Q: What does PET-OMat-S (machine-learned potential) give for NbWTiO9 [#156]?
A: The arithmetic mean of the Voigt and Reuss shear moduli is 64.30 GPa, the isotropic Young's modulus in the Voigt–Reuss–Hill (VRH) scheme is 168.6 GPa, the elastic stiffness constant C11 is 231.8 GPa, the elastic stiffness constant C12 is 88.86 GPa, the elastic stiffness constant C13 is 126.9 GPa and the elastic stiffness constant C33 is 190.9 GPa.

Task: estimate the DFT (PBEsol) result for InGa3As2Sb2 [R3m] (+3% biaxial strain in the (11-20) plane).
Answer: lowest ω_opt(Γ) (< 0 if imaginary) 32.15 1/cm

Q: What does PET-OMat-S+D3(BJ) (machine-learned potential) give for NICl [#2]?
A: The average volume per atom is 31.6 Å³/atom.

Task: estimate the SG4 result for Hf2ZrInC [P4/mmm] (on the lattice of Hf2TiInC) (remark: without LO-TO splitting).
Answer: ω_max(Γ) 813 1/cm

Q: What does PET-OMAD-S (machine-learned potential) give for ordered Cs0.5K0.5CdAs [#99]?
A: The formation energy per atom is -0.41 eV per atom.

Task: estimate the ωB97X result for AgGaGeSe4 [#82] (+2.4% [100] uniaxial strain).
Answer: average volume per atom 26.5 Å³/atom

Q: What does mBJ give for MgGa2SnN4 [#25] (remark: doubtful)?
A: The directionally averaged hole effective mass (harmonic mean) is 1.412 m0.

Q: What does DFT (PBEsol) give for In5N2PAs2 [R3m]?
A: The electronic DOS in a window of about ±0.2 eV centered on the Fermi energy is 0.087 states/eV per atom, the arithmetic mean of the Voigt and Reuss shear moduli is 27.95 GPa, the isotropic Young's modulus in the Voigt–Reuss–Hill (VRH) scheme is 74.42 GPa, the elastic stiffness constant C11 is 109.7 GPa, the elastic stiffness constant C12 is 51.47 GPa and the elastic stiffness constant C13 is 49.15 GPa.

Task: estimate the DFT (PBEsol) result for Nb2Ta2CN3 [P3m1].
Answer: average volume per atom 10.8 Å³/atom

Task: estimate the DFT (PBEsol) result for Y4Co2Pt2BC [#139] (remark: doubtful: the cell and its end members may not have kept one structure).
Answer: mixing enthalpy with respect to P4/mmm Y2CoPtC and P4/mmm Y2CoPtB 3.826 meV atom⁻¹

In the lab, GdTaO4 (C2/c) shows a saturation moment per atom of 1.147 μB (powder, saturating magnetisation at 2 K and 9 T).
Q: What does rev-vdW-DF2+U give for M'-type GdTaO4?
A: The net magnetic moment μ is 1.17 μB per atom.

Task: estimate the DFT (r2SCAN) result for WRh3Al4 [#47].
Answer: electronic DOS in a window of about ±0.2 eV centered on the Fermi energy 0.321 states/eV per atom

Q: What does evGW@r²SCAN give for InGaAl4N6 [P3m1]?
A: The theoretical direct gap E_g,dir is 3.023 eV.

Q: What does PET-OMat-S (machine-learned potential) give for Sc2PN [#123] (remark: doubtful: the cell and its end members may not have kept one structure)?
A: The mixing enthalpy with respect to Fm-3m ScN and Fm-3m ScP is 396.1 meV atom⁻¹.

Q: What does SG4 give for stannite Cu2HgSnSe4 [#121]?
A: The formation energy per atom is -0.24 eV per atom.

Experimentally, AlN (P63mc) has a band gap of 6.19 eV (7 K).
Q: What does hybrid DFT (HSE06) give for rock-salt AlN?
A: The theoretical band gap E_g is 6.07 eV.